Simulation summary

[HSE06 hybrid DFT] zero-dimensional perovskite Cs4PbBr6 (R-3c): volume per atom = 44.8 A^3/atom; vs measured: volume 42.84 Å³/atom (diffraction)
[optB88-vdW] orthorhombic palladium iodate (Pbca): volume per atom = 14.7 A^3/atom; vs measured: volume 14.76 Å³/atom (293 K, diffraction)
[vdW-DF-cx] chalcopyrite cadmium germanium arsenide: volume per atom = 25.1 A^3/atom
[revPBE] rutile zinc fluoride: volume per atom = 12.7 A^3/atom; vs measured: volume 11.55 Å³/atom (diffraction)
[PBE+D3] orthorhombic Al1 Pd2 (Pnma): volume per atom = 14.1 A^3/atom
[revTPSS] C15 RbBi2: volume per atom = 36.3 A^3/atom
[MACE-MPA-0 (a learned potential that was trained on PBE), at its own relaxed structure and not DFT's] antifluorite lithium selenide: volume per atom = 18.4 A^3/atom; vs measured: volume 18.05 Å³/atom (diffraction)
[GGA-PBE] monoclinic yttrium chloride (C2/m): volume per atom = 36.1 A^3/atom; vs measured: volume 31.05 Å³/atom (diffraction)
[optB86b-vdW] monoclinic In2 Li2 Se6 Si1 (Cc): volume per atom = 25.3 A^3/atom; vs measured: volume 25.07 Å³/atom (296 K, diffraction)
[optB88-vdW] zinc blende aluminum nitride: volume per atom = 10.6 A^3/atom; vs measured: AlN (P63mc): volume 10.43 Å³/atom (diffraction)
[vdW-DF3-opt2] monoclinic B2 O10 Pb4 S1 (P2_1/c): volume per atom = 14.7 A^3/atom; vs measured: volume 14.55 Å³/atom (294 K, diffraction)
[PBE+D3] orthorhombic BaI2 (Pnma): volume per atom = 41.2 A^3/atom; vs measured: volume 42.18 Å³/atom (diffraction)
[rVV10] orthorhombic K1 O10 V4 (Cmcm): volume per atom = 13.5 A^3/atom; vs measured: volume 13.26 Å³/atom (diffraction)
[r2SCAN0] monoclinic Li1 O8 W2 Yb1 (P2/c): volume per atom = 11.8 A^3/atom; vs measured: volume 11.82 Å³/atom (diffraction)
[RPBE] orthorhombic antimony selenoiodide (Pnma) (remark: it relaxed far from the starting structure): volume per atom = 51.1 A^3/atom; vs measured: volume 31.15 Å³/atom (diffraction)
[B3LYP] hexagonal Ag1 Ge1 Yb1 (P-62m): volume per atom = 22.7 A^3/atom; vs measured: volume 19.81 Å³/atom (diffraction)
[AM05] awaruite (FeNi3): volume per atom = 10.6 A^3/atom; vs measured: volume 11.14 Å³/atom (diffraction)
[rVV10] CeIr2 (Fd-3m): volume per atom = 19.1 A^3/atom
[DFT-LDA] alpha-cerium dicarbide: volume per atom = 14.0 A^3/atom; vs measured: volume 16.21 Å³/atom (diffraction)
[GGA-PBEsol] CdI2-type cobalt(II) bromide: volume per atom = 23.5 A^3/atom
[vdW-DF3-opt2] α-tin monoxide: volume per atom = 17.8 A^3/atom; vs measured: volume 17.48 Å³/atom (diffraction)
[BEEF-vdW] tetragonal B3 Cr5 (I4/mcm): volume per atom = 9.2 A^3/atom; vs measured: volume 9.91 Å³/atom (diffraction)
[r2SCAN+rVV10] matlockite-type strontium fluorochloride (P4/nmm): volume per atom = 19.4 A^3/atom; vs measured: volume 19.74 Å³/atom (diffraction)
[HSE06 hybrid DFT] hexagonal Ga3 Ge2 O10 Pr3 S3 (P-62c): volume per atom = 15.6 A^3/atom